{"formula": "Gd2CN2O2", "sg": "P-3m1", "case": "+0.8% biaxial strain in the (0001) plane", "xc": "GGA-PBEsol", "volume [Å³ per atom]": 14.4}
{"formula": "Ge8H26Al2N4", "sg": "P-1", "xc": "r2SCAN+rVV10", "volume [Å³ per atom]": 12.3}
{"formula": "URhGa5", "sg": "P4/mmm", "xc": "LDA", "volume [Å³ per atom]": 16.9}
{"formula": "Ta3Au2", "sg": "I4/mmm", "xc": "MACE-MPA-0 (machine-learned potential)", "volume [Å³ per atom]": 17.8}
{"formula": "URe2", "sg": "Fd-3m", "xc": "PET-OMat-S (machine-learned potential)", "volume [Å³ per atom]": 18.4, "measured": "URe2 (P63/mmc): volume = 18.24 Å³/atom (diffraction)"}
{"formula": "Cu6Ge", "sg": "R-3m", "xc": "MACE-MPA-0 (machine-learned potential)", "volume [Å³ per atom]": 12.6}
{"formula": "TiHfTaSe6", "sg": "P3m1", "xc": "LDA", "volume [Å³ per atom]": 21.0}
{"formula": "tetragonal HfO2", "xc": "GGA-PBEsol", "volume [Å³ per atom]": 10.8, "measured": "HfO2 (P21/c): volume = 11.53 Å³/atom (diffraction)"}
{"formula": "CdCr2VO6", "sg": "R3", "case": "R3 order with 100% unlike pairs", "xc": "GGA-PBEsol", "volume [Å³ per atom]": 10.2}
{"formula": "CN2OSe2", "sg": "P2_12_12_1", "case": "at 4 GPa", "xc": "PET-OMat-S+D3(BJ) (machine-learned potential)", "remark": "doubtful: it relaxed to a cell whose proportions differ from the given one's by over 8%", "volume [Å³ per atom]": 14.8}
{"formula": "HgBe2SeTe2", "sg": "C222", "xc": "MACE-MPA-0 (machine-learned potential)", "volume [Å³ per atom]": 22.5}
{"formula": "InAl5As3P3", "sg": "P3m1", "xc": "HSE06", "volume [Å³ per atom]": 22.5}
{"formula": "Ti3MoSi4C8", "sg": "R3m", "case": "at 1.5 GPa", "xc": "PET-OMat-S (machine-learned potential)", "volume [Å³ per atom]": 11.7}
{"formula": "ordered ZnSe0.25S0.25Te0.5", "sg": "Aem2", "xc": "Stillinger-Weber (force field)", "volume [Å³ per atom]": 24.8}
{"formula": "ZrAuSn", "sg": "Pnma", "xc": "r²SCAN", "volume [Å³ per atom]": 20.7}
{"formula": "Lu3ScHfN4", "sg": "Cm", "xc": "PET-OMat-S (machine-learned potential)", "volume [Å³ per atom]": 14.2}